Calculated properties

wurtzite BAs, at 16 GPa / r2SCAN-L / volume per atom 13 A^3/atom; vs experiment: BAs (F-43m) at ambient pressure: volume = 13.63 Å³/atom (diffraction)
NiTe2 (space group Pa-3) / DFT (r2SCAN) / volume per atom 22 A^3/atom; vs experiment: NiTe2 (P-3m1): volume = 22.94 Å³/atom (diffraction)
β-MoB2, at 10 GPa / hybrid DFT (HSE06) / volume per atom 9 A^3/atom; vs experiment: MoB2 (P6/mmm) at ambient pressure: volume = 8.27 Å³/atom (diffraction)
ScBi5Ga2O2 (space group I4/mmm) / hybrid DFT (HSE06) / volume per atom 24 A^3/atom